According to DFT-LDA, Fe3TlTe3 (P63/m, no. 176) has a magnetic moment of 0.87 μB/atom.
According to PET-MAD-S 1.6 (machine-learned potential), Co3NiSi8 (Cmmm, no. 65) (+1% biaxial strain in the (001) plane, other dimensions held) has an energy relative to the unstrained cell of 2.840 meV/atom and a mean in-plane stress, positive in tension of 3.559 GPa.
At the revPBE level, anatase titania (started as C2/c) (remark: doubtful: it includes the strain energy of another functional's geometry) shows a formation energy of -2.89 eV/atom. Measurements on TiO2 (I41/amd) find a formation enthalpy of -939.7 kJ/mol (anatase, 298 K).
At the PBE+D3(BJ) level, AlBNP (P-6m2, no. 187) (remark: without LO-TO splitting) shows a highest zone-center phonon of 1023 cm-1.
According to r2SCAN meta-GGA, BaSrZrSnO6 (P42/m, no. 84) has a calculated band gap of 4.79 eV.
At the mBJ level, Hg2Zn3S4Se (Imm2) (+1.5% shear strain between [100] and [010]) shows a hole mass (harmonic mean over directions) of 0.521 m_e.
At the LAK level, AlSbP2Cl2 (P2/m, no. 10) shows a volume of 23.2 Å³/atom.
At the r2SCAN meta-GGA level, ZrW (Cmmm, no. 65) shows a transverse speed of sound in a polycrystal of 1.961 km/s and an elastic Debye temperature of 249.2 K.
According to DFT (PBE), an atomically thin sheet of NbWMo2S5Se3 (+2% biaxial strain in its plane) has a mean distance to the nearest neighbour of 2.465 Å, a height between the outermost atoms of 3.428 Å, a shortest distance from Mo to its first shell of neighbours of 2.429 Å and a longest distance from Mo to its first shell of neighbours of 2.576 Å.
According to DFT (PBE), Ga3AlN4 (Cm, no. 8) (+2% biaxial strain in the (001) plane) has an energy relative to the unstrained cell of 8.588 meV/atom and a mean in-plane stress, positive in tension of 5.963 GPa.
According to r2SCAN+rVV10, Ba2ZrTiO6 (P4/mmm, no. 123) (+1% uniaxial strain along [001]) has an electron effective mass of 0.73 m_e.
At the r2SCAN meta-GGA level, In2AlP3 (P-3m1) (remark: doubtful: it includes the strain energy of another functional's geometry) shows a formation energy of -0.16 eV/atom.
At the MACE-MPA-0 (machine-learned potential) level, lonsdaleite (C) (P63/mmc) (-2% biaxial strain in the (0001) plane) shows a volume of 5.6 Å³/atom. In experiments on unstrained C (P63/mmc), the volume is 5.56 Å³/atom (diffraction).
According to HSE06 hybrid DFT, an atomically thin sheet of PbSnO2 (-1.5% uniaxial strain along a shortest lattice vector) (remark: doubtful) has an electron affinity of 3.01 eV.
According to rev-vdW-DF2, MoVS4 (P-6m2, no. 187) (+1% uniaxial strain along [1-100]) has a density of states within about 0.2 eV of the Fermi level of 0.338 states/eV per atom, a spin polarisation near the Fermi level of -35.43 %, a largest spin moment on one atom of 0.665 μB, an energy relative to the unstrained cell of 0.907 meV/atom and a uniaxial stress, positive in tension of 1.808 GPa.
According to PET-OMat-S (machine-learned potential), MnCoNi2 (Pmm2, no. 25) (-4.5% biaxial strain in the (001) plane) has an energy relative to the unstrained cell of 34.58 meV/atom and a mean in-plane stress, positive in tension of -12.39 GPa.